Calculated properties

ScAlO3 (R3c), +3% biaxial strain in the (0001) plane
functional: MACE-MPA-0 (machine-learned potential)
elastic strain energy: 24.82 meV per atom
mean biaxial stress (tension positive): 12.85 GPa

CrFeAlSb (P21), -2% uniaxial strain along [001]
functional: DFT-PBE
calculated E_g: 0.00 eV

InGa3O6 (Cm), -3% uniaxial strain along [100], other dimensions held
functional: GLLB-SC
effective mass of electrons: 0.27 m0

TiPt2NiSi4 (Pm), +1.6% biaxial strain in the (010) plane
functional: DFT-PBEsol
N(E) within ~0.2 eV of E_F: 0.621 states/eV per atom
elastic strain energy: 4.470 meV per atom
mean biaxial stress (tension positive): 2.813 GPa

WNi3GeSi3 (Pm)
functional: revPBE
remark: doubtful: it includes the strain energy of another functional's geometry
E_form: -0.21 eV per atom

YScInN3 (Imm2)
functional: AM05
effective mass of electrons: 0.38 m0

Os3Ga (P63/mmc)
functional: PET-OMat-S (machine-learned potential)
E_form: 0.38 eV per atom

BaFeO3 (Pm-3m), no spin
functional: DFT-PBE
remark: doubtful
N(E) within ~0.4 eV of E_F: 1.275 states/eV per atom

Mn3Pt3Ni2 (P4mm)
functional: DFT-PBEsol
remark: not the ground state
net magnetization: 1.45 μB/atom

Ba2Ag2PBi (P-6m2), +0.75% biaxial strain in the (11-20) plane
functional: DFT-PBEsol
out-of-plane strain ε_⊥ for the (11-20) orientation: -0.545 %

MoPt2Si3 (Pmc21)
functional: DFT-r2SCAN
N(E) within ~0.4 eV of E_F: 0.204 states/eV per atom

B2 CoFe
functional: DFT (LDA)
E_form: 0.01 eV per atom

Pb2TiRuO6 (Fm-3m)
functional: SevenNet-0 (machine-learned potential)
compression modulus: 172 GPa

Ca2FeO3Cl, isolated sheet, +2% biaxial strain in its plane
functional: DFT-PBEsol
remark: doubtful
N(E) within ~0.2 eV of E_F: 0.255 states/eV per atom
spin polarisation of the electronic states near the Fermi level: -65.06 %

WSeTe, isolated sheet, +2% uniaxial strain in its plane, at right angles to a shortest lattice vector, other dimensions held
functional: DFT-HSE06
calculated E_g: 1.84 eV

MnFe7 (P2/m)
functional: WC
net magnetization: 1.99 μB/atom

Nb3TiS8 (C2/m)
functional: SevenNet-l3i5 (machine-learned potential)
remark: without LO-TO splitting
highest phonon wavenumber at q = 0 (without LO–TO splitting): 413 1/cm

SrAl2Si2 (P-3m1), at 3 GPa
functional: LAK
N(E) within ~0.2 eV of E_F: 0.047 states/eV per atom

LaMn12B6 (R-3m)
functional: DFT-PBE
net magnetization: 0.65 μB/atom

AlSc5GaN7 (Cm)
functional: PET-OMat-S+D3(BJ) (machine-learned potential)
volume: 10.6 Å3/atom

zircon LuVO4, +4.5% uniaxial strain along [001], other dimensions held
functional: DFT-PBE
lowest optical-branch frequency at the BZ center (negative for an imaginary mode): 72.69 1/cm

CdMgSn2O6 (R3), +2.4% biaxial strain in the (11-20) plane
functional: DFT-HSE06
calculated E_g: 3.03 eV

W2Ta2Si3Ge (Pmm2)
functional: PET-OMAD-S (machine-learned potential)
compression modulus: 191 GPa

YNbO4 (P2/c), +2% biaxial strain in the (010) plane
functional: DFT-PBEsol
static dielectric constant κ: 18.3

In2Si2O7 (C2/m), +2% biaxial strain in the (001) plane
functional: CHGNet 0.3.0 (machine-learned potential)
volume: 12.6 Å3/atom
measured: unstrained In2Si2O7 (C2/m): volume 11.89 Å³/atom (300 K, diffraction)

MgCuO2 (P-6m2), +2% biaxial strain in the (0001) plane, other dimensions held
functional: PBEsol+U
remark: doubtful
elastic strain energy: 7.532 meV per atom

NaLi2F3 (P2/m), -0.5% biaxial strain in the (010) plane
functional: DFT-PBE
remark: doubtful
hole effective mass m_h* harmonically averaged over directions: 2.563 m0

AlBN2 (P-4m2), +2% biaxial strain in the (110) plane
functional: DFT-PBEsol
lowest optical-branch frequency at the BZ center (negative for an imaginary mode): 408.1 1/cm
⟨ε_∞⟩: 4.924
orientationally averaged refractive index in the long-wavelength limit: 2.219

Lu6AuIn (Pm-3)
functional: PET-MAD-S 1.6 (machine-learned potential)
elastic constant C11: 132.1 GPa
elastic constant C12: 42.22 GPa
elastic constant C44: -155.2 GPa

InAlNSb (P3m1), +2% uniaxial strain along [0001], other dimensions held
functional: DFT (LDA)
N(E) within ~0.2 eV of E_F: 0.249 states/eV per atom
elastic strain energy: 4.080 meV per atom
applied uniaxial stress (σ > 0 for tension): 2.965 GPa

CdZn4S4Se (R3m), -0.75% biaxial strain in the (0001) plane
functional: DFT-PBE
hole effective mass m_h* harmonically averaged over directions: 0.346 m0

CdSnZn2O4 (C2/m)
functional: SevenNet-l3i5 (machine-learned potential)
lowest optical-branch frequency at the BZ center (negative for an imaginary mode): -155.1 1/cm